Calculated properties

Calculations on Ag1 N1 O1 Zr1 [P4/mmm, tetragonal] (under 2.5 GPa) with PET-OMAD-S (machine-learned potential) yield a cell volume per atom of 11.8 A^3/atom.
With r2SCAN, we obtain for Ba1 O5 Sn1 Zr1 [C2/c, monoclinic] a cell volume per atom of 16.2 A^3/atom.
Calculations on In2 S1 [C2/m, monoclinic] with PBEsol yield a cell volume per atom of 24.9 A^3/atom.
Calculations on Nb1 Te2 [P-6m2, hexagonal] (-1% axial strain in the [1-100] direction) with r2SCAN+D3(BJ) yield a cell volume per atom of 26.5 A^3/atom. Experiment gives unstrained Nb1 Te2 (C2/m) a volume of 26.20 Å³/atom (diffraction).
Calculations on B6 P1 [R-3m, rhombohedral] with PBEsol yield a cell volume per atom of 8.7 A^3/atom.
With MACE-MPA-0 (machine-learned potential), we obtain for Bi2 O1 Sr4 [I4mm, tetragonal] (remark: doubtful) a cell volume per atom of 32.0 A^3/atom.
Calculations on Au1 Cu1 Mn1 [I4mm, tetragonal] with PET-OMat-S (machine-learned potential) yield a cell volume per atom of 14.7 A^3/atom.
Calculations on HfZr2STe5 [Cm] with r2SCAN+D3(BJ) yield a cell volume per atom of 29.8 A^3/atom.